1. Zr2AuAg [Pmm2]: PET-OMat-S (machine-learned potential) (remark: without LO-TO splitting) ω_max(Γ) 184 cm⁻¹
2. Ca2PBr [R-3m]: PBEsol (remark: without LO-TO splitting) ω_max(Γ) 265 cm⁻¹
3. CdGeAs2 [P-4m2]: PET-OMAD-S (machine-learned potential) (remark: without LO-TO splitting) ω_max(Γ) 261 cm⁻¹; vs experiment: CdGeAs2 (I-42d): highest zone-centre phonon 274 cm⁻¹ (at room temperature, by Raman scattering, on a slice of an ingot)
4. ZnInAl3 [Cm]: PET-OMAD-S (machine-learned potential) (remark: doubtful; without LO-TO splitting) ω_max(Γ) 341 cm⁻¹
5. CaLaNi2Si4 [Amm2], 4 GPa: PBEsol (remark: without LO-TO splitting) ω_max(Γ) 423 cm⁻¹
6. Hg4SiGe3 [R3m]: HSE06 (remark: without LO-TO splitting) ω_max(Γ) 430 cm⁻¹
7. Ca3MgO4 [Cmmm], +1.6% axial strain along [001] at fixed cross-section: PBEsol (remark: without LO-TO splitting) ω_max(Γ) 512 cm⁻¹
8. 2H-TaS2, -1.5% (0001) biaxial strain: rVV10 (remark: without LO-TO splitting) ω_max(Γ) 387 cm⁻¹; vs experiment: unstrained TaS2 (2H, P63/mmc): highest zone-centre phonon 404 cm⁻¹ (single crystal, 300 K, Raman spectroscopy)